tetragonal ZnPtO2 (P42/mmc), temperature: 300 / DFT-r2SCAN / lattice thermal conductivity along c at 300 K by the Boltzmann equation in r2SCAN 14.50 W/(m K)
rhombohedral Zr2CN (R-3m), spin-orbit: if heavy / DFT-r2SCAN / phonon-limited resistivity at 300 K along the best direction in r2SCAN, with any correction for spin-orbit coupling 12.59 μΩ cm / ratio of the highest to the lowest resistivity by direction in r2SCAN, with any correction for spin-orbit coupling 1.04 / phonon-limited resistivity at 77 K by Ziman's formula 0.80 μΩ cm / rise of the phonon-limited resistivity with temperature at 300 K in r2SCAN, with any correction for spin-orbit coupling 0.475 % per K / Drude lifetime of the electrons at 300 K in r2SCAN, with any correction for spin-orbit coupling 8.9 fs / plasma energy in r2SCAN, with any correction for spin-orbit coupling 6.55 eV
monoclinic YSiBrF4 (P21/m), (001) facet / DFT-r2SCAN / surface energy 0.0 J/m2
monoclinic HfTeS (P2/m), (30-1) facet / r2SCAN+rVV10 / surface energy 0.2 J/m2
rhombohedral BaSr3Zn4Sn19 (R3m) / DFT-r2SCAN / shear modulus 18 GPa / Young's modulus 48 GPa
monoclinic AlSiAsO5 (C2/m) / DFT-HSE06 / computed band gap 4.8 eV
monoclinic Ga2Nb4O13 (C2/m) / DFT-r2SCAN / density 4.83 g/cm³ / energy above competing phases 10 meV/atom / cohesive energy 6.27 eV/atom
SnWMo2O8 (C2/m) / DFT-r2SCAN / energy of formation -2.0 eV/atom
Cu2Be13Te14 (P2221) / r2SCAN+rVV10 / energy of formation -0.4 eV/atom
orthorhombic lithium gallate (Pmc21) / DFT-HSE06 / computed least direct gap 4.94 eV / density 4.23 g/cm³ / energy above competing phases 8 meV/atom; vs expt.: LiGaO2 (Pna21): band gap 5.6 eV (powder, optical band gap); LiGaO2 (phase not stated): density 4187 kg/m³ (single crystal, orthorhombic 2mm)
zinc-blende gallium arsenide / DFT-HSE06 / net moment 0.0 μB/atom
hexagonal TbBeGe (P63/mmc) / DFT-r2SCAN / volume 18 Å³/atom
PbNb2O6 (P-3), (0001) surface / DFT-r2SCAN / ionization energy 5.8 eV
tetragonal MnCoNi6 (P4/mmm) / DFT-r2SCAN / net moment 1.3 μB/atom
Zn12GaAl3Sb8Te10 (P1) / r2SCAN+rVV10 / energy of formation -0.3 eV/atom
skippenite (Bi2TeSe2) / r2SCAN+rVV10 / shear modulus 20 GPa / Young's modulus 49 GPa
TlBiTe2 (R-3m) / r2SCAN+rVV10 / bulk modulus 35 GPa
tetragonal Sc2RhIr (P4/mmm) / DFT-PBEsol / density 9.87 g/cm³ / energy above competing phases 7 meV/atom / states at Fermi level 0.29 per eV per atom
orthorhombic LiVWS4 (Pmma) / r2SCAN+rVV10 with independent particles and HSE06's gap, at long wavelengths / long-wave birefringence by independent particles 0.944 / long-wave refractive index by independent particles 3.45
In2AsP (I-42d), temperature: 300 / DFT-r2SCAN / lattice thermal conductivity in its best direction at 300 K by the Boltzmann equation in r2SCAN 39.38 W/(m K) / mean lattice thermal conductivity with one isotope of each element at 300 K by the Boltzmann equation in r2SCAN 39.16 W/(m K) / share of the heat-carrying phonons' scattering that is by four-phonon collisions in r2SCAN at 300 K 31 % / free path beyond which half of the heat is carried at 300 K by the Boltzmann equation in r2SCAN 1058.6 nm / lattice thermal conductivity along a at 300 K by the Boltzmann equation in r2SCAN 39.38 W/(m K) / lattice thermal conductivity along b at 300 K by the Boltzmann equation in r2SCAN 39.38 W/(m K)
cubic Mg2AgAl (Fm-3m) / DFT-r2SCAN / volume 19 Å³/atom
trigonal Au2Sn (P-3m1), (02-21) facet / r2SCAN+rVV10 / work function 4.6 eV
cubic rhodium monoboride (F-43m) / r2SCAN+rVV10 / bulk modulus 202 GPa
rhombohedral Li2Ca6Sc4O11 (R-3m), wavelength: 555, thickness: 200 / PBEsol, for the best-conducting or the mean polarisation / energy of the lowest plasmon for the best-conducting or the mean polarisation 1.90 eV